CuGePS(010) surface in Pca21
functional: r2SCAN meta-GGA
ionization energy: 5.0 eV

yttrium zirconium oxide Y4Zr3O12 in P-1
functional: HSE06 hybrid DFT
calculated least direct gap: 5.96 eV
calculated band gap with spin-orbit coupling: 5.83 eV

SrGe(PO4)2 in C2/m
functional: r2SCAN+rVV10
density: 4.04 g/cm³
energy above competing phases: -26 meV/atom
cohesive energy: 5.59 eV/atom

LuNbSi in P4/nmm, (001) surface
functional: r2SCAN meta-GGA
surface energy: 1.1 J/m2

TaCaO2N in Pmc21
functional: HSE06 hybrid DFT
calculated band gap: 2.8 eV
lab value: TaCaO2N (alloy, Pnma): band gap 2.44 eV

FeCa16Si7O32 in P1
functional: r2SCAN0
remark: the magnetic order is undecided
net magnetic moment: 0.1 μB/atom

intermetallic Hf3Re in Immm
functional: GGA-PBEsol
bulk modulus: 141 GPa

CuGeAsTe in Pca21
functional: r2SCAN+rVV10
density: 5.85 g/cm³
energy above competing phases: 26 meV/atom
cohesive energy: 3.49 eV/atom